Simulation summary

When TiNbC2 (R-3m) is calculated with r²SCAN-L, the atomic volume is 11 Å³ per atom. We ran SevenNet-l3i5 (machine-learned potential) on Lu2NiZn (Amm2) and found that its atomic volume is 21 Å³ per atom. We ran PET-OMAD-S+D3(BJ) (machine-learned potential) on LiBa4CuC2O10 (I-42m) (ε_[100] = +0.75%, uniaxial) and found that its minimum optical phonon frequency ω_min at the Γ point (imaginary modes negative) is 69.24 1/cm. When Mg2GaBiO6 (R3) (-4.5% biaxial strain in the (10-10) plane) is calculated with HSE, the calculated band gap is 3.1 eV. We ran GGA-PBEsol on La4Cu3Ge (Pmm2) (under biaxial strain of +2.4% in the (001) plane) and found that its minimum optical phonon frequency ω_min at the Γ point (imaginary modes negative) is 28.90 1/cm. When Zr2VAl3 (R-3m) is calculated with HSE, the bulk modulus B is 115 GPa. We ran r²SCAN on Gd2MnCo2 (Immm) (remark: not the ground state) and found that its net magnetization is 3.9 μB per atom. When RhNi2Mg3 (P4/mmm) is calculated with r²SCAN+rVV10, the formation energy is -0.2 eV/atom. When AlBNP (P3m1) (at 20 GPa) is calculated with r²SCAN-L, the calculated band gap is 1.2 eV. When Cr3Si-type Ti3Pt (at 1.5 GPa) is calculated with r²SCAN+SOC, the density of states N(E) averaged over approximately E_F ± 0.2 eV is 1.165 states/eV per atom. We ran GGA-PBEsol on TiSi2-type RuAl2 and found that its atomic volume is 14 Å³ per atom. We ran r²SCAN+SOC on TiSn3S6Te2 (P3m1) and found that its density of states N(E) averaged over approximately E_F ± 0.4 eV is 0.247 states/eV per atom. When Cs2SrOsO6 (Fm-3m) is calculated with SevenNet-l3i5+D3(BJ) (machine-learned potential), the minimum optical phonon frequency ω_min at the Γ point (imaginary modes negative) is 78.50 1/cm. When Mg3Zn3S4Te2 (P3m1) is calculated with r²SCAN, the atomic volume is 24 Å³ per atom. When Pb4CdSe2Te3 (R3m) is calculated with HISS, the calculated band gap is 1.2 eV. We ran GGA-PBEsol on ordered W0.5Mo0.5Si (Imm2) and found that its ρ(300 K) is 15 μΩ-cm. When Mg2Hg2SSe3 (P3m1) is calculated with r²SCAN, the calculated E_g^dir is 0.490 eV. We ran GFN1-xTB (tight binding) on SiGe (P63mc) (remark: without LO-TO splitting) and found that its highest optical phonon frequency at Γ is 334 1/cm. Experimentally, Si0.5Ge0.5 (diamond-type random alloy, Fd-3m) has a highest zone-centre phonon of 490 cm⁻¹ (film, 300 K, Raman scattering). We ran HISS on SrNbO3 (R-3c) (remark: doubtful: it includes the strain energy of another functional's geometry) and found that its E − E(I4/mcm) is 0.64 meV per atom. We ran r²SCAN on SrCu2O2 (I41/amd) (ε_[001] = -2%, uniaxial) (remark: without LO-TO splitting) and found that its highest optical phonon frequency at Γ is 631 1/cm. When Ge7Si9 (P3m1) is calculated with GGA-PBEsol, the minimum optical phonon frequency ω_min at the Γ point (imaginary modes negative) is 39.40 1/cm, the direction-averaged lattice contribution to the thermal conductivity at 300 K is 53.30 W/m·K, the κ_L,c(300 K) is 33.50 W/m·K and the isotopically pure lattice thermal conductivity κ_pure at 300 K, averaged over x, y and z is 61.20 W/m·K. When Co3Al2B2 (Cmmm) is calculated with HSEsol, the calculated band gap is 0.0 eV. When SrGeTeO6 (P312) is calculated with GGA-PBEsol, the calculated E_g^dir is 3.410 eV. When Rb3CuI2 (Immm) (on the lattice of Rb3AuI2) is calculated with r²SCAN, the minimum optical phonon frequency ω_min at the Γ point (imaginary modes negative) is 35.59 1/cm. We ran GGA-PBEsol on Ti2CrMn2Fe (C2/m) (on the lattice of Zr2CrMn2Fe) (remark: doubtful) and found that its net magnetization is 0.5 μB per atom. We ran LDA on ordered NaBr0.2I0.8 (I4/mmm) and found that its hole conductivity effective mass (directional harmonic mean) is 0.906 m_0. We ran r²SCAN on LiPtF6 (R-3) and found that its atomic volume is 12 Å³ per atom. When Sr2MnO2Cl2 (I4/mmm) (ε_[001] = -1.6%, uniaxial) is calculated with r²SCAN+rVV10, the net magnetization is 0.7 μB per atom. We ran r²SCAN on FrLiHgS2 (I-4m2) (strained +1.5% in shear between [110] and [001]) and found that its calculated E_g^dir is 1.517 eV. We ran r²SCAN+SOC on ordered Sn0.25Si0.25Ge0.5 (Pm) and found that its atomic volume is 25 Å³ per atom. We ran MACE-MPA-0 (machine-learned potential) on ScZrCu2 (P4mm) and found that its C44 is 58.36 GPa, its Poisson's ratio (Hill) is 0.308, its longitudinal sound velocity v_l (polycrystalline) is 4.821 km/s, its transverse acoustic velocity v_T in polycrystalline form is 2.538 km/s and its elastic Debye temperature θ_D is 326.1 K. When PdCu4Sb (F-43m) (at 8 GPa) is calculated with HSE, the minimum optical phonon frequency ω_min at the Γ point (imaginary modes negative) is 44.06 1/cm.